Simulation summary

antimony sulfide bromide (SbSBr) (space group Pnma, no. 62) / HSE06 hybrid DFT / average volume per atom 29.8 A^3/atom; vs experiment: volume 26.18 Å³/atom (diffraction)
rock-salt rubidium bromide (space group Fm-3m, no. 225) / DFT-LDA / electronic part of the relative permittivity (ε_el) 2.73; vs experiment: electronic permittivity 2.3
Mn3Sm2Sb4S12 (space group C2/m, no. 12) / r²SCANh / average volume per atom 22.2 A^3/atom; vs experiment: volume 22.05 Å³/atom (293 K, diffraction)
bismuth orthotantalate (BiTaO4) (space group Pnna, no. 52) / r²SCAN+D4 / formation enthalpy -2.47 eV atom⁻¹
alpha-selenium(IV) oxide / r2SCAN meta-GGA / E_coh 3.42 eV atom⁻¹
corundum-type V2O3 (space group R-3c) / SCAN / spin moment per V atom 1.40 μ_B; vs experiment: ordered moment 1.2 μB (for V)
CaPtO3 (space group Cmcm) / SCAN / formation enthalpy -1.88 eV atom⁻¹
ureyite (CrNaSi2O6) / r²SCAN+rVV10 / spin moment per Cr atom 2.39 μ_B; vs experiment: ordered moment 2.3 μB (for Cr)
A15 IrCr3 / rVV10 (remark: in its own antiferromagnetic order) / net magnetization 0.00 μ_B/atom
ZnAs (space group Pbca) / HSEsol / a 5.609 Å / lattice parameter b 7.218 Å / c 7.514 Å; vs experiment: a = 5.677, b = 7.28, c = 7.559 Å (X-ray diffraction, on the paper's own axes)
iron(III) selenite (Fe2(SeO3)3) (space group P6_3/m, no. 176) / PBE+U / average volume per atom 15.4 A^3/atom; vs experiment: volume 14.04 Å³/atom (293 K, diffraction)
Na2Zn3Se4O12 (space group C2/c, no. 15) / r2SCAN meta-GGA / average volume per atom 14.2 A^3/atom; vs experiment: volume 14.16 Å³/atom (293 K, diffraction)
Ni3Sn-type InSc3 / RPBE / longitudinal velocity of sound 5.02 km/s / transverse sound velocity 2.94 km/s / characteristic Debye temperature Θ 335 K; vs experiment: Debye temperature 343 K (from elastic constants, sound velocity)
alpha-cobalt(II) orthosilicate / DFT (PBE) / spin moment per Co atom 2.45 μ_B; vs experiment: ordered moment 3.37 μB (olivine, single crystal, for Co, 2.5 K, Co2 site (x,1/4,z), total moment, single-crystal neutron diffraction)
caesium nitrate (CsNO3) (space group P3_1, no. 144) / HSEsol / calculated band gap 5.57 eV
sulvanite-type copper niobium selenide / HSE06+D3 / a 5.559 Å; vs experiment: a = 5.638 Å (X-ray diffraction)